Calculated properties

crystal	symmetry	case	theory	result	experimental value
MgO4Ti2	I41/a	-	r2SCAN+U	density 3.88 g/cm³; energy above competing phases -12 meV/atom	MgO4Ti2 (spinel, Fd-3m): density 4.05 g/cm³ (pycnometry)
rock-salt SnTe	Fm-3m	-	HSE	computed least direct gap 0.17 eV; computed band gap with spin-orbit coupling 0.07 eV	band gap 0.18 eV (rock salt), band gap 0.18 eV (NaCl type, 300 K)
Hf2O6Ti	P42/mnm	compare: mixture	DFT-LDA	computed band gap in LDA 2.72 eV	-
CoLa4Sn	C2/m	-	GGA-PBEsol	net magnetic moment 0.0 μB per atom	-
Ge2Te3	R-3	-	HSE	formation energy -0.1 eV per atom	-
Ga2MgN4Si	I-42m	-	r²SCAN	lattice thermal conductivity along a at 300 K by the Boltzmann equation in r2SCAN 88.93 W/(m K); lattice thermal conductivity along b at 300 K by the Boltzmann equation in r2SCAN 88.93 W/(m K); lattice thermal conductivity along c at 300 K by the Boltzmann equation in r2SCAN 80.91 W/(m K); free path beyond which half of the heat is carried at 300 K by the Boltzmann equation in r2SCAN 296.4 nm; mean lattice thermal conductivity with one isotope of each element at 300 K by the Boltzmann equation in r2SCAN 92.17 W/(m K); share of the heat-carrying phonons' scattering that is by four-phonon collisions at 300 K by the Boltzmann equation in r2SCAN 2.0 %	-
Ag2Al2SeTe3	C2	-	r2SCAN+rVV10	computed band gap 1.6 eV	-
CsSH (cesium hydrogen sulfide)	I4/m	-	PBEsol, with the gap widened to HSE06's	electronic permittivity with the gap widened to HSE06's 3.3; static permittivity with the gap widened to HSE06's 9.4	-